Computed values

At the PET-MAD-S 1.6 (machine-learned potential) level, tetragonal germanium disulfide (I4̄2d) shows a volume of 24 Å³ per atom. As measured, it has a volume of 22.88 Å³/atom (diffraction).
According to PBEsol, Rb6TeSe2 (Immm) (remark: doubtful) has a hole mass (harmonic mean over directions) of 2.326 m_e.
According to PBEsol, orthorhombic platinum silicide (Pnma) (remark: without LO-TO splitting) has a highest zone-center phonon frequency of 410 cm⁻¹.
At the AM05 level, L12 ScAl3 (Pm-3m) (+2.4% biaxial strain in the (111) plane) shows a volume of 18 Å³ per atom.
At the r2SCAN level, hexagonal ruthenium aluminide (RuAl) (P6̄m2) (on the lattice of RuCu) shows a density of states within about 0.2 eV of the Fermi level of 0.715 states/eV per atom, a mean Fermi velocity of 5.678 10⁵ m/s, a Drude plasma energy (mean over directions) of 8.398 eV, a Drude plasma energy (in the basal plane) of 6.354 eV, a Drude plasma energy (along c) of 11.44 eV and a resistivity times mean free path, ρλ (mean over directions) of 5.804 10⁻¹⁶ Ω m².
According to optB88-vdW, niggliite (PtSn) (at 4 GPa) has a volume of 21 Å³ per atom. Experiment gives PtSn (P63/mmc) at ambient pressure a volume of 19.81 Å³/atom (diffraction).
According to PET-OMat-S (machine-learned potential), CsCl-type LiAg (remark: without LO-TO splitting) has a highest zone-center phonon frequency of 307 cm⁻¹.
According to r2SCAN, L12 Ni₃Ge (at 12 GPa) has a lowest optical phonon at the zone centre (negative if imaginary) of 191.3 cm⁻¹.
At the PBEsol level, TiRhCoAl (P4mm) shows a lowest optical phonon at the zone centre (negative if imaginary) of 163.0 cm⁻¹.
According to GW (G₀W₀@PBE), zinc-blende ZnS (F-43m) (+2% biaxial strain in the (001) plane) has a theoretical smallest direct gap of 3.207 eV. When unstrained ZnS (β, F-43m) is measured, the band gap is 3.6 eV (0 K).
At the LDA level, rhombohedral TiTaC₂ (R3̄m) shows a resistivity times mean free path, ρλ (in the basal plane) of 9.637 10⁻¹⁶ Ω m² and a resistivity times mean free path, ρλ (along c) of 9.216 10⁻¹⁶ Ω m².
According to WC, cubic titanium dichloride (TiCl₂) (Fm3̄m) has a theoretical band gap of 0.9 eV.
According to vdW-DF, cubic barium fluoride (Fm3̄m) (+1.2% uniaxial strain along [001]) has a volume of 21 Å³ per atom. Experiment gives unstrained BaF2 (Fm-3m) a volume of 19.86 Å³/atom (diffraction).
According to PBEsol, B1 niobium carbide (-0.8% biaxial strain in the (001) plane) has a density of states within about 0.2 eV of the Fermi level of 0.355 states/eV per atom, a mean Fermi velocity of 8.261 10⁵ m/s, a Drude plasma energy (mean over directions) of 7.640 eV, a Drude plasma energy (in the basal plane) of 7.674 eV, a Drude plasma energy (along c) of 7.571 eV and a resistivity times mean free path, ρλ (mean over directions) of 7.053 10⁻¹⁶ Ω m².
At the r2SCAN level, trigonal RuCu₂Al (P3̄m1) shows an elastic constant C33 of 335.4 GPa, an elastic constant C44 of 68.25 GPa, a Drude plasma energy (mean over directions) of 5.785 eV, a Drude plasma energy (in the basal plane) of 6.234 eV, a Drude plasma energy (along c) of 4.760 eV and a resistivity times mean free path, ρλ (mean over directions) of 7.842 10⁻¹⁶ Ω m².
At the PBEsol level, hexagonal NiAg₃ (P6̄m2) shows a bulk modulus of 136 GPa.